PuCl3 (P63/m): calculated and measured properties

### Volume
| source | value | notes |
|---|---|---|
| r2SCAN | 25.32 Å³/atom | calculated |
| r²SCAN+U | 25.6 Å³/atom | calculated |
| PBEsol | 23.89 Å³/atom | calculated |
| LDA+U | 23.42 Å³/atom | calculated |
| CHGNet 0.3.0 (machine-learned potential) | 25.98 Å³/atom | calculated |
| SOGGA | 23.34 Å³/atom | calculated |
| SevenNet-0 (machine-learned potential) | 25.53 Å³/atom | calculated |
| PET-OMat-S (machine-learned potential) | 25.67 Å³/atom | calculated |
| experiment | 24.99 Å³/atom | diffraction |

### Lattice constant c
| source | value | notes |
|---|---|---|
| PBEsol | 4.155 Å | calculated |
| experiment | 4.243 Å | hexagonal |
| experiment | 4.246 Å | Y(OH)3 type |

### Density
| source | value | notes |
|---|---|---|
| r²SCAN+U | 5.68 g/cm³ | calculated |
| PBEsol | 6.089 g/cm³ | calculated |
| r2SCAN | 5.71 g/cm³ | calculated |
| experiment | 5.7 g/cm³ | 298 K, X-ray |
| experiment | 5.71 g/cm³ | hexagonal, 298 K |
| experiment | 5.78 g/cm³ | - |
| experiment | 5.6 g/cm³ | - |

### Lattice constant a
| source | value | notes |
|---|---|---|
| PBEsol | 7.288 Å | calculated |
| experiment | 7.394 Å | hexagonal |

### Formation energy
| source | value | notes |
|---|---|---|
| PET-OMat-S (machine-learned potential) | -2.18 eV/atom | calculated |
| r²SCAN+U | -2.461 eV/atom | calculated |
| PBEsol | -2.08 eV/atom | calculated |
| r2SCAN | -2.462 eV/atom | calculated |
| SevenNet-0 (machine-learned potential) | -2.085 eV/atom | calculated |
| experiment | -229.8 kcal/mol, or -2.491 eV/atom | formation enthalpy, 298 K |
| experiment | -230 kcal/mol, or -2.493 eV/atom | formation enthalpy, 298 K |
| experiment | -226.8 kcal/mol, or -2.459 eV/atom | formation enthalpy, 298 K |